Simulation summary

| formula | symmetry | case | measured | method | calculated electronic band gap [eV] |
|---|---|---|---|---|---|
| AgAlCl$_{3}$Br | P1, #1 | - | - | HISS+SOC | 5.57 |
| MgGa$_{2}$SiP$_{4}$ | I$\bar{4}$2m, #121 | using the MgGa$_{2}$SiAs$_{4}$ cell parameters | - | DFT-r2SCAN | 1.46 |
| Cd$_{2}$Ag$_{3}$ intermetallic | Immm, #71 | under uniaxial strain of -4.5% in the [001] direction, other dimensions fixed | - | DFT-PBEsol | 0.00 |
| La2InN | P63/mmc | - | - | HSE03 | 0.00 |
| NaMg4Sb3 | R-3m | - | - | DFT-HSE06 | 1.21 |
| Ag2B | P63/mmc | - | - | DFT-HSE06 | 0.00 |
| TlCuAgInCl$_{6}$ | R3, #146 | - | - | DFT-PBEsol | 1.47 |
| Si$_{5}$CGe$_{4}$ | I$\bar{4}$m2, #119 | +3.6% shear, axes [110] and [001] | - | DFT-r2SCAN | 0.00 |
| rhodium bromide (RhBr$_{3}$) | C2/m, #12 | - | - | PBE0 | 3.25 |
| GaVO4 | C2/m | - | - | DFT-HSE06 | 3.90 |
| BiBr3 | C2/m | - | - | SOGGA11-X | 5.10 |
| In$_{2}$Al$_{2}$P$_{3}$As | R3m, #160 | - | - | DFT (LDA) | 0.72 |
| NbRh$_{2}$Cu intermetallic | Fm$\bar{3}$m, #225 | - | - | HISS+SOC | 0.00 |
| Y$_{2}$RhAuAl$_{4}$ intermetallic | Amm2, #38 | - | - | HISS+SOC | 0.00 |
| Hf$_{2}$Cr$_{3}$Mn intermetallic | R$\bar{3}$m, #166 | - | - | optPBE-vdW | 0.00 |
| Ba2AuAs | R3m | - | - | DFT-PBEsol | 0.64 |
| Ag$_{2}$Sc$_{2}$S$_{3}$Se | C2, #5 | under biaxial strain of +2% in the (001) plane | - | PBEsol0 | 3.34 |
| Mn2Fe2Ni | I4mm | +0.5% uniaxial strain along [001] | - | PBEsol+DMFT | 0.00 |
| TiSiC2 | P63mc | - | - | DFT-r2SCAN | 1.21 |
| B20 CoSi | P213 | -1.2% uniaxial strain along [110] | - | DFT-HSE06 | 0.00 |
| lead aluminum hafnium selenide (PbAl$_{2}$HfSe$_{6}$) | R$\bar{3}$, #148 | - | - | DD-r2SCANH | 2.30 |
| SrMgZnGa$_{2}$ intermetallic | I$\bar{4}$m2, #119 | under biaxial strain of -0.75% in the (110) plane | - | DFT-HSE06 | 0.00 |
| palladium gold indium antimonide (PdAu$_{2}$InSb$_{2}$) | P$\bar{4}$m2, #115 | - | - | DFT-r2SCAN | 0.00 |
| ZrSn$_{3}$S$_{3}$Se$_{5}$ | P3m1, #156 | - | - | DFT-HSE06 | 1.20 |
| InPt2Si2 | C2/m | - | - | DFT (LDA) | 0.00 |
| Na2AgCuTe2 | P-6m2 | - | - | GW (G0W0 from HSE06) | 1.45 |
| strontium magnesium oxide (SrMgO$_{2}$) | P4/nmm, #129 | - | - | DFT (LDA) | 3.20 |
| cesium bismuth fluoride (CsBi$_{2}$F$_{7}$) | Cmmm, #65 | under 7.5 GPa | - | DFT-HSE06 | 4.94 |
| NbAs2 | P6422 | - | NbAs2 (C2/m): band gap = 0 eV (a metal, no gap) | DFT-PBEsol | 0.00 |
| strontium iron cobalt phosphide (SrFeCoP$_{2}$) | I$\bar{4}$m2, #119 | - | - | PBEsol+DMFT | 0.00 |
| cesium rubidium selenide (Cs$_{3}$Rb$_{5}$Se$_{4}$) | Pm, #6 | - | - | SCAN | 2.13 |
| KRb3Pt2H4 | No. 115 | -2.4% uniaxial strain along [100] | - | r2SCAN+D3(BJ) | 2.14 |